Q: What does HSEsol give for CsLuSiS4 (space group P21, no. 4)?
A: The enthalpy of formation is -1.59 eV atom⁻¹.

Task: estimate the r2SCAN meta-GGA result for LiAlSi (space group F-43m, no. 216).
Answer: atomic volume 17.3 Å3/atom
Experimentally, LiAlSi (F-43m) has a volume of 17.38 Å³/atom (diffraction).

Task: estimate the r2SCAN+U result for Mo7O(P2O7)6 (space group Amm2, no. 38).
Answer: crystal density 3.38 g/cc and formation energy with respect to competing phases 51 meV/atom

Task: estimate the DFT (PBE) result for CoFe3O6 (space group R3).
Answer: atomic volume 9.7 Å3/atom